DFT results

Task: estimate the GW (G0W0@PBE) result for antifluorite Li2S (space group Fm-3m).
Answer: computed band gap 5.09 eV

Q: What does B3LYP give for SnSi5 (space group I-4m2)?
A: The computed band gap is 1.57 eV.

Q: What does HSE06@PBE give for B3N2P (space group I-4m2) (+2% equibiaxial strain in (100))?
A: The computed band gap is 1.86 eV.

Q: What does rSCAN give for Rh (space group Fm-3m)?
A: The computed band gap is 0.00 eV.
In experiments on it, the band gap is 0 eV (a metal, no gap).

Q: What does r²SCAN+D3(BJ)-ATM give for W2N (space group I41/amd) (keeping the Ti2N lattice)?
A: The computed band gap is 0.00 eV.

Q: What does HSE06@PBE give for hexagonal CdTe?
A: The computed band gap is 1.50 eV.
Experimentally, CdTe (P63mc) has a band gap of 1.47 eV (film, UV-Vis absorption).

Task: estimate the HSE03 result for AlScN2 (space group P-4m2) (-1% equibiaxial strain in (001)).
Answer: computed band gap 3.19 eV

Q: What does HSE06@PBE give for LiBGeO4 (space group I-4) (at 6 GPa)?
A: The computed band gap is 6.94 eV.

Task: estimate the GLLB-SC result for ZnPbS2 (space group P-4m2).
Answer: computed band gap 1.45 eV

Task: estimate the HSE06 result for elpasolite AgCs2SbCl6.
Answer: computed band gap 2.22 eV

Q: What does HSE06 give for PbAg2S2 (space group P-3m1) (on the lattice of BaAg2S2) (remark: doubtful: the step to a band edge, which was taken from another method's bands, may not hold here)?
A: The computed band gap is 1.06 eV.

Q: What does PBE0@PBE give for NaSbF6 (space group Fm-3m)?
A: The computed band gap is 8.50 eV.

Q: What does r²SCAN give for face-centered cubic Ir (uniaxially strained by +1.2% along [001])?
A: The computed band gap is 0.00 eV.
Experimentally, unstrained Ir (Fm-3m) has a band gap of 0 eV (a metal, no gap).

Task: estimate the PBE result for ZnMgO2 (space group P4/mmm).
Answer: computed band gap 1.67 eV
In the lab, Mg0.5Zn0.5O (alloy) shows a band gap of 4.5 eV (film).

Task: estimate the PBEsol result for rhombohedral Bi (space group R-3m) (at 1 GPa).
Answer: computed band gap 0.00 eV
In the lab, Bi (R-3m) at ambient pressure shows a smallest direct gap of 0.01 eV (semimetal, gap at L point, approximate).

Task: estimate the GW (G0W0@PBEsol) result for antifluorite Li2O (+2.4% equibiaxial strain in (111)).
Answer: computed band gap 7.19 eV
As measured, unstrained Li2O (Fm-3m) has a band gap of 8.0 eV (single crystal).

Task: estimate the PBEsol result for Mg3N (space group P6322).
Answer: computed band gap 0.00 eV

Task: estimate the PBEsol+D3(BJ) result for AlBNAs (space group R3m) (uniaxially strained by -3% along [0001]).
Answer: computed band gap 0.32 eV

Task: estimate the LDA result for antiperovskite InLa3N.
Answer: computed band gap 0.00 eV

Task: estimate the HSE06@PBE result for BaS (space group Fm-3m) (keeping the PbS lattice).
Answer: computed band gap 2.40 eV
Measurements on unstrained BaS (rock salt, Fm-3m) find a band gap of 3.78 eV (indirect).

Q: What does rSCAN give for GaBP2 (space group P-4m2)?
A: The computed band gap is 0.64 eV.

Task: estimate the PBE result for dolomite MgCaC2O6.
Answer: computed band gap 5.07 eV

Task: estimate the GW (G0W0@PBE) result for rutile-type SiO2 (at 5 GPa).
Answer: computed band gap 8.24 eV
Experiment gives SiO2 (P42/mnm) at ambient pressure an optical gap of 8.75 eV (single crystal, 290 K, optical absorption threshold).

Task: estimate the PBE0 result for AlPS4 (space group I-4).
Answer: computed band gap 4.08 eV

Task: estimate the B3LYP result for B2NAs (space group P-4m2) (at 3 GPa).
Answer: computed band gap 1.55 eV

Q: What does HSE06@PBE give for wulfenite (PbMoO4) (space group I41/a)?
A: The computed band gap is 3.81 eV.

Task: estimate the PBE result for TiHfB2 (space group P4/mmm) (keeping the HfTiC2 lattice).
Answer: computed band gap 0.00 eV

Q: What does GW (G0W0@PBE) give for GaYScN3 (space group P3m1)?
A: The computed band gap is 1.53 eV.

Q: What does r²SCAN give for VSi3 (space group I4/mmm)?
A: The computed band gap is 0.00 eV.

Q: What does HSE06@PBE give for zinc-blende AlAs (uniaxially strained by +0.5% along [111])?
A: The computed band gap is 2.08 eV.
Experimentally, unstrained AlAs (F-43m) has a band gap of 2.16 eV (approximate).

Task: estimate the HSE06 result for antifluorite Na2Se.
Answer: computed band gap 3.02 eV

Task: estimate the r²SCANh result for AlSc3N4 (space group P-6m2).
Answer: computed band gap 2.08 eV